Calculated properties

DFT (LDA) run on cubic RuMn (Pm3̄m) finished: density of states within about 0.2 eV of the Fermi level = 0.729 states/eV per atom, mean Fermi velocity = 4.540 10⁵ m/s, spin polarisation near the Fermi level = 65.36 %, largest spin moment on one atom = 2.853 μB
PBE+D3(BJ) run on hexagonal Cu₂Cd₅ (P6₃/mmc) finished: volume = 18.0 Å³ per atom
SevenNet-l3i5 (machine-learned potential) run on monoclinic Pt₈GeSi₇ (Pm), -1% axial strain in the [001] direction finished: volume = 15.6 Å³ per atom
rev-vdW-DF2 run on 2H-molybdenum ditelluride, +1.5% (0001) biaxial strain, out-of-plane dimension fixed finished: theoretical band gap = 0.67 eV [expt.: MoTe2 (P63/mmc): band gap = 0.85 eV (ionic gate spectroscopy)]
DFT (LDA) run on tetragonal Ir₅Sn₇ (I4mm) (remark: doubtful) finished: density of states within about 0.4 eV of the Fermi level = 0.380 states/eV per atom
DFT-r2SCAN run on Sn3S4Se2 (P3m1) finished: theoretical smallest direct gap = 1.475 eV
DFT-PBE run on RuSi (Fm-3m) finished: mean Fermi velocity = 3.188 10⁵ m/s, energy relative to the P213 structure = 653.1 meV/atom
DFT-PBE run on orthorhombic BaAg₂ZrTe₄ (Cmm2), at 4 GPa (remark: without LO-TO splitting) finished: top optical phonon = 244 cm⁻¹
DFT (LDA) run on cubic rubidium hexabromostannate, -1.5% (110) biaxial strain finished: energy relative to the unstrained cell = 2.057 meV/atom, mean in-plane stress, positive in tension = -0.748 GPa
vdW-DF2 run on 1T-HfSe2 (P-3m1), +1% biaxial strain in the (0001) plane (remark: without LO-TO splitting) finished: top optical phonon = 191 cm⁻¹
revPBE+D3(BJ) run on trigonal Hg₂Zn₂S₃Se (P3m1) finished: elastic constant C44 = 15.31 GPa, Poisson's ratio (Hill average) = 0.368, longitudinal speed of sound in a polycrystal = 3.646 km/s, transverse speed of sound in a polycrystal = 1.669 km/s, elastic Debye temperature = 196.9 K
DFT-r2SCAN run on ilmenite-type silver bismuthate, +1.2% axial strain in the [0001] direction finished: lattice constant a = 5.667 Å, lattice constant c = 15.98 Å, density = 8.179 g/cm³, mean distance to the nearest neighbour = 2.164 Å, shortest distance from O to its first shell of neighbours = 2.119 Å, longest distance from O to its first shell of neighbours = 2.343 Å [expt.: unstrained AgBiO3 (R-3): a = 5.641, c = 16.118 Å (diffraction); unstrained AgBiO3 (ilmenite-type, R-3): density = 8.18 g/cm³ (296 K, from unit cell, neutron powder diffraction)]
DFT-PBEsol run on orthorhombic Ca₂Cd₂SbAsI₂ (Fmm2) finished: theoretical band gap = 1.12 eV
PW91 run on zinc-blende GaP (F-43m), +2% uniaxial strain along [110] finished: hole mass (harmonic mean over directions) = 0.212 m_e [expt.: unstrained GaP (F-43m): hole mass = 0.6 m_e (single value)]
rev-vdW-DF2 run on orthorhombic TiMo₂WTe₈ (Pmm2), +3% (010) biaxial strain, out-of-plane dimension fixed finished: theoretical band gap = 0.00 eV
PET-OMAD-S (machine-learned potential) run on trigonal SiGe (P3m1) finished: volume = 21.2 Å³ per atom
DFT-r2SCAN run on NaCl-type mercury sulfide finished: density of states within about 0.2 eV of the Fermi level = 0.410 states/eV per atom, mean Fermi velocity = 5.144 10⁵ m/s, shear modulus (Hill average) = 15.77 GPa, Young's modulus (Hill average) = 44.30 GPa, elastic constant C11 = 87.54 GPa, elastic constant C12 = 72.03 GPa
DFT-PBEsol run on orthorhombic Sn₂Si₃ (Imm2), -0.5% (100) biaxial strain finished: volume = 25.1 Å³ per atom
HSE06+D3(BJ) run on B1 sodium fluoride finished: theoretical smallest direct gap = 8.259 eV [expt.: band gap = 12.0 eV (rock-salt, approximate)]
MACE-MPA-0 (machine-learned potential) run on tetragonal Ca₂AlNbO₆ (P4/mmm) finished: lowest optical phonon at the zone centre (negative if imaginary) = -72.22 cm⁻¹
DFT-PBE run on orthorhombic Mo₃Al₅ (Pmmm), constrained to the Ti₃Al₅ lattice finished: density of states within about 0.2 eV of the Fermi level = 0.893 states/eV per atom
DFT-PBE run on cubic CuIn₄GaS₈ (F4̄3m) finished: density of states within about 0.4 eV of the Fermi level = 0.083 states/eV per atom
WC run on orthorhombic HfSeO₅ (Pnma) (remark: doubtful: it includes the strain energy of another functional's geometry) finished: energy of formation = -1.53 eV per atom
DFT-PBEsol run on rhombohedral Li₄CoAuIn₂ (R3m), constrained to the Li₄CoCuIn₂ lattice finished: density of states within about 0.2 eV of the Fermi level = 0.484 states/eV per atom
DFT-r2SCAN run on monoclinic SrNiMn₂O₆ (C2/m) finished: net moment = 0.80 μB per atom
TPSS run on hexagonal ZrRuSi (P6̄2m) finished: density of states within about 0.2 eV of the Fermi level = 0.457 states/eV per atom
DFT-PBE run on tin diselenide, atomically thin sheet, uniaxial strain of +2.4% in the sheet plane, transverse to the shortest primitive vector, no Poisson relaxation finished: energy relative to the unstrained cell = 4.324 meV/atom, uniaxial stress, positive in tension = 1.310 N/m
DFT-PBE run on monoclinic La₃LuO₆ (Pm) finished: density = 7.129 g/cm³, mean distance to the nearest neighbour = 2.294 Å, lattice constant a = 6.196 Å, lattice constant b = 3.983 Å, lattice constant c = 6.505 Å, β of the conventional cell = 93.83 °
DFT-r2SCAN run on trigonal tellurium, -2.25% axial strain in the [112̄0] direction finished: volume = 35.7 Å³ per atom [expt.: unstrained Te (P3221): volume = 33.77 Å³/atom (diffraction)]
DFT-PBEsol run on Nb₂CS₂, atomically thin sheet finished: density of states within about 0.2 eV of the Fermi level = 0.274 states/eV per atom
MACE-MPA-0 (machine-learned potential) run on Co2NiSi6 (P-3m1), -1.2% uniaxial strain along [0001] finished: energy relative to the unstrained cell = 1.545 meV/atom, uniaxial stress, positive in tension = -3.239 GPa
DFT-PBEsol run on rhombohedral In₂GaAlO₆ (R3), +3% (101̄0) biaxial strain finished: energy relative to the unstrained cell = 17.61 meV/atom, mean in-plane stress, positive in tension = 8.384 GPa